wurtzite GaN, (10-10) biaxial strain, ε = +3%
functional: PBE0
remark: without LO-TO splitting
highest optical phonon frequency at Γ: 664 cm-1
experiment: unstrained GaN (P63mc): highest zone-centre phonon 692 cm⁻¹ (300 K, inelastic x-ray scattering)